Calculated properties

At the HSEsol level, a diamond cubic silicon(111) slab (12.6 Å thick hydrogen-passivated film) shows a calculated band gap of 1.55 eV. When bulk Si (diamond cubic, Fd-3m) is measured, the band gap is 1.17 eV (0 K, literature experimental gap versus temperature).
At the LDA level, K2NbO6Ta (No. 123) shows an energy of formation of -3.09 eV per atom.
At the LDA level, an indium-on-germanium substitution (site 3 of 4) in Ge4STe3 (No. 6) (doped with 25% In, biaxially strained by +4.5% in the (010) plane ({11-20} in parent hexagonal indices)) shows a calculated gap between filled and empty levels of 0.000 eV.
At the GGA-PBE level, a rocksalt barium monoxide(001) slab (No. 225) (film thickness 11.2 Å) shows an electron affinity of 1.03 eV. When BaO (Fm-3m) is measured, the electron affinity is 1 eV (single crystal, approximate value, optical).